Calculated properties

When CoNiGeSi (Pmc21) is calculated with r²SCAN, the volume per atom is 12.4 A^3/atom.
When a two-dimensional crystal of tetradymite-type Sb2SeTe2 (number of layers: 2) is calculated with r2SCAN+D4, the electron affinity (EA) is 4.26 eV.
When the (100) surface of SrCaTi2O6 (I-42m) (5.4 Å film) is calculated with GGA-PBEsol, the ionization energy is 5.68 eV.
When a neutral Cl vacancy in K2O6BrCl (R3m) (70-atom cell) is calculated with LDA, the total magnetic moment per cell is 1 μB and the maximum site-projected spin moment is 0.376 μB.
We ran GGA-PBEsol on Ga4PAs2Sb (I-4, tetragonal) and found that its a-axis lattice constant is 5.726 Å and its lattice constant c is 11.39 Å.
When P substituting for S (site 3 of 4) in WMo3S4Te4 (P3m1) (1 in 16) is calculated with r²SCAN (remark: doubtful), the total magnetic moment per cell is 0.211 μB and the maximum site-projected spin moment is 0.031 μB.
We ran GGA-PBE on Ga2AsBi (P3m1, trigonal) (remark: doubtful) and found that its elastic constant C44 is 21.21 GPa, its Hill-averaged Poisson ratio is 0.304, its v_L (polycrystal) is 3.425 km/s, its polycrystalline shear wave velocity is 1.816 km/s and its elastic Debye temperature θ_D is 197.9 K.
When neutral As_i in cubic boron monoarsenide (F-43m, cubic) (As-rich case, periodic cell with 32 atoms) is calculated with MACE-MPA-0 (machine-learned potential) (remark: doubtful), the defect formation energy is 5.80 eV.
We ran PET-OMat-S (machine-learned potential) on the (100) surface of ZrWTe8 (P422) (13.2 Å film) and found that its surface energy is 0.06 J m⁻².
When cadmium metastannate (C2/m, monoclinic) is calculated with GGA-PBE, the electron effective mass is 0.19 m_e.
We ran r2SCAN+rVV10 on Nb_W in WMoS3Se (P3m1, trigonal) (1 of 4 replaced) (remark: doubtful: it includes the strain energy of another functional's geometry) and found that its substitutional energy is -0.91 eV.
When a (11-20) slab of α-NaFeO2-type potassium bismuth disulfide (slab thickness = 4.2 Å) is calculated with HSE06@PBE, the calculated minimum direct energy gap is 3.155 eV. Measurements on bulk KBiS2 (alloy, Fm-3m) find a band gap of 1.23 eV (diffuse reflectance).
We ran GGA-PBE on VPtNi (Imm2) and found that its K_0 is 231 GPa.
We ran PBE0@PBE on a (110) slab of GaAlN2 (P4/mmm, tetragonal) (slab thickness = 18.6 Å) and found that its calculated minimum direct energy gap is 3.319 eV.
When the (10-10) surface of BiPd (P63/mmc) (3.7 Å film) is calculated with PET-MAD-S 1.6 (machine-learned potential), the surface energy is 0.59 J m⁻².
When GeSiO4 (P2_1/c, monoclinic) is calculated with HSE06, the calculated minimum direct energy gap is 4.519 eV.
We ran PBE+D3(BJ) on N_O in orthorhombic mercury monoxide (1 of 16 replaced) and found that its a-axis lattice constant is 6.679 Å, its b lattice parameter is 5.633 Å, its lattice constant c is 3.663 Å, its mean distance between the dopant and its 2 nearest neighbours is 2.046 Å and its ΔV/V (per-atom volumes) is 0.164 %.
When the (110) surface of L10 AuCu (P4/mmm) (8.2 Å film) is calculated with GGA-PBE (remark: doubtful), the N(E) within ~0.2 eV of E_F is 0.227 states/eV per atom.
When a sheet of InSbSeTe2 (R3m) (1 layer) is calculated with PET-OMAD-S (machine-learned potential) (remark: doubtful: it includes the strain energy of another functional's geometry), the heat of formation is -0.22 eV/atom.
We ran LDA on In_Ag in B11 TiAg (P4/nmm, tetragonal) (doped with 6.25% indium) and found that its N(E) within ~0.4 eV of E_F is 0.602 states/eV per atom.
We ran GGA-PBEsol on a (11-20) slab of CsRbTiF6 (P3m1, trigonal) (slab thickness = 9.1 Å) and found that its electron affinity (EA) is 3.49 eV.
We ran r²SCAN on alpha-cristobalite SiO2 (P41212) and found that its calculated minimum direct energy gap is 6.134 eV. Experiment gives SiO2 (P42/mnm) an optical gap of 8.75 eV (single crystal, 290 K, optical absorption threshold).
We ran PET-OMAD-S (machine-learned potential) on a (11-20) slab of HgMg3S3Se (P3m1, trigonal) (slab thickness = 10.3 Å) and found that its surface energy is 0.45 J m⁻².
We ran GGA-PBEsol on a (11-20) thin film of ZnSiCS (thickness t ≈ 8 Å (ordered-cell indices)) and found that its a-axis lattice constant is 5.715 Å, its b lattice parameter is 6.182 Å, its nearest-neighbor distance averaged over all atoms is 1.969 Å and its vertical distance between the top and bottom atoms is 7.688 Å.